DFT results

formula  symmetry  system  measured  theory  result
Pa3BiN  Pm-3m  -  -  r²SCAN  volume per atom 21.8 Å³/atom
TlSn2Br5  I4/mcm  -  -  HSE06+D3  net spin moment 0.00 μ_B/atom
Fe2MoI6  P-1  -  -  r2SCAN+U+rVV10  highest magnetic moment on any atom 3.61 μB; spontaneous magnetization 0.00 T; lowest energy among non-FM spin configurations, referenced to FM -11.9 meV per magnetic atom
Ti2VRh3As3  I-4m2  -  -  r²SCAN  occupied Rh d-band center -3.71 eV
VI3  Cmcm  -  VI3 (R-3): saturation moment per atom 0.3 μB (magnetization)  r2SCAN+rVV10  spontaneous magnetization 0.00 T
K2CoO2  Ibam  -  -  r2SCAN+rVV10  calculated Eg^dir 1.42 eV
GdFeIr  Imma  -  -  GGA-PBE  net spin moment 1.58 μ_B/atom
NaNi3GaO5  P21/m  -  -  r²SCAN  net spin moment 0.00 μ_B/atom
thiospinel CoRh2S4  Fd-3m  kelvin: 600  -  PBEsol+DMFT at 600 K, paramagnetic  paramagnetic bandgap Eg calculated with DMFT 0.7 eV; largest dynamically screened local magnetic moment along a single axis in the paramagnetic phase (DMFT) 2.7 μB; largest instantaneous local magnetic moment along one axis from DMFT 2.79 μB
Tl2InGaTe4  I-42m  -  -  r2SCAN+rVV10  net spin moment 0.00 μ_B/atom
KTlMnCl6  I-4  -  -  r2SCAN+U  ρ_calc 3.36 g/cm^3
La2MgAg  Fm-3m  -  -  r²SCAN  formation energy from the elements -0.13 eV/atom